First-principles data

IrCo₂PdGa₄ (R3̄m, #166) / HSE06 hybrid DFT (remark: doubtful) / formation energy -0.51 eV/atom
Ti2FeIr2CoAl2 (P-4m2) / r2SCAN meta-GGA / N(E) within ~0.2 eV of EF 0.143 states/eV per atom / spin polarization ratio near the Fermi energy 94.22 % / highest spin magnetic moment among all atomic sites 1.303 μB
CuCo5 (C2/m) / SevenNet-l3i5 (machine-learned potential) / Voigt–Reuss–Hill shear modulus 70.55 GPa / E_VRH 186.9 GPa / polycrystalline Poisson's ratio ν (Hill average) 0.325 / longitudinal sound speed in the polycrystalline material 5.484 km s⁻¹ / polycrystalline transverse sound velocity 2.795 km s⁻¹ / Debye temperature from elastic constants 419.5 K
AgCd2GaS4 (Pm), on the lattice of AgCd2GaSe4 / HSE06 hybrid DFT / theoretical minimum direct band gap 0.635 eV; vs measured: unstrained AgCd2GaS4 (orthorhombic, Pmn21): optical gap = 2.15 eV (300 K)
oxygen difluoride (OF₂) (Pnma, #62), 4 GPa / HSEsol / theoretical minimum direct band gap 5.034 eV
MnCoZrSi2 (I-4m2) / HSE06 hybrid DFT / theoretical band gap 0.00 eV
KHf2PbO6 (C2/c) / DFT-LDA / N(E) within ~0.4 eV of EF 0.221 states/eV per atom
ordered Cs₀.₅K₀.₅ZnSb₀.₇₅P₀.₂₅ (Cm, #8), +1.6% uniaxial deformation along [001] / HSE06 hybrid DFT / mean atomic volume 32.8 Å³/atom
ordered InSnSb₀.₂₅P₀.₇₅ (P4̄3m, #215) / BEEF-vdW (remark: doubtful) / N(E) within ~0.4 eV of EF 0.388 states/eV per atom
Cs₂MoBr₅I (I4mm, #107), under biaxial strain of -2.25% in the (001) plane / DFT (PBEsol) / N(E) within ~0.2 eV of EF 0.631 states/eV per atom / spin polarization ratio near the Fermi energy 100 % / highest spin magnetic moment among all atomic sites 1.641 μB / strain energy 1.922 meV atom⁻¹ / ⟨σ∥⟩ (tension positive) -0.409 GPa
C₄Br₄S₃ (P1̄, #2), under biaxial strain of +1.5% in the (010) plane / HSE06+D3 / theoretical minimum direct band gap 2.797 eV
ordered Mg₀.₂₅Cd₀.₇₅S₀.₇₅Te₀.₂₅ (P3m1, #156) / PET-OMat-S (machine-learned potential) (remark: without LO-TO splitting) / ω_max(Γ) 337 cm^-1
ordered Hg₀.₅Mg₀.₅S₀.₇₅Te₀.₂₅ (Cm, #8) / r2SCAN meta-GGA / theoretical minimum direct band gap 0.598 eV
V₃Cu (Cmmm, #65) / r2SCAN meta-GGA / N(E) within ~0.2 eV of EF 0.875 states/eV per atom / mean Fermi velocity ⟨vF⟩ 3.367 10⁵ m/s / Voigt–Reuss–Hill shear modulus 60.40 GPa / E_VRH 163.4 GPa / polycrystalline Poisson's ratio ν (Hill average) 0.353 / longitudinal sound speed in the polycrystalline material 6.140 km s⁻¹
hexagonal diamond Si (P63/mmc), -1.2% biaxial strain in the (11-20) plane / DFT (PBEsol) / mean atomic volume 19.7 Å³/atom; vs measured: unstrained Si (Fd-3m): volume = 20.02 Å³/atom (298 K, diffraction)
BaSrPbF₆ (Imm2, #44), +2% uniaxial deformation along [100] / r2SCAN meta-GGA / strain energy 1.350 meV atom⁻¹ / uniaxial stress (tension positive) 1.451 GPa